DFT results

| Formula | Space group | Case | measured | Theory | Remark | Result |
|---|---|---|---|---|---|---|
| Cu7Zn2Ga2 | Imm2 | (010) surface, 10.8 Å film | - | r2SCAN meta-GGA | - | mean distance to the nearest neighbour 2.453 Å; distance between the film's outermost nuclei 9.872 Å; shortest distance between two atoms 2.408 Å |
| Sc4GeS3 | - | (100) film, thickness ~8 Å, Y replacing the outermost Sc atoms | - | r2SCAN meta-GGA | doubtful | work function 3.06 eV |
| cubic Na2LiRhH6 | Fm-3m | - | - | MACE-MPA-0 (machine-learned potential) | - | longitudinal speed of sound in a polycrystal 5.461 km/s; transverse speed of sound in a polycrystal 3.239 km/s; elastic Debye temperature 501.2 K |
| orthorhombic FrY2F7 | Cmmm | neutral F vacancy defect (v_{F}) (site 2 of 3), simulation box of 30 atoms | - | DD-RSH-CAM | - | computed widest gap near the Fermi level 6.979 eV; computed gap between filled and empty levels 3.673 eV; net spin moment of the cell 1 μB; largest spin moment on one atom 0.045 μB |
| Ag4HgGe2S7 | Cc | - | a = 17.455, b = 6.809, c = 10.534 Å (on the paper's own axes) | DFT (PBEsol) | - | lattice constant a 17.50 Å; lattice constant b 6.765 Å; lattice constant c 10.38 Å; β of the conventional cell 92.77 ° |
| Mn2Se3 | R-3 | - | - | HSE06 hybrid DFT | - | largest spin moment on one atom 4.123 μB |
| orthorhombic Ba5Bi3O | Fmmm | neutral Bi vacancy defect (v_{Bi}) (site 3 of 3), simulation box of 36 atoms | - | HSE06 hybrid DFT | - | computed widest gap near the Fermi level 0.516 eV |
| trigonal La3Bi2Te | P-3m1 | neutral Te self-interstitial (Te_{i}), simulation box of 24 atoms | - | r2SCAN meta-GGA | - | density of states within about 0.4 eV of the Fermi level 0.332 states/eV per atom |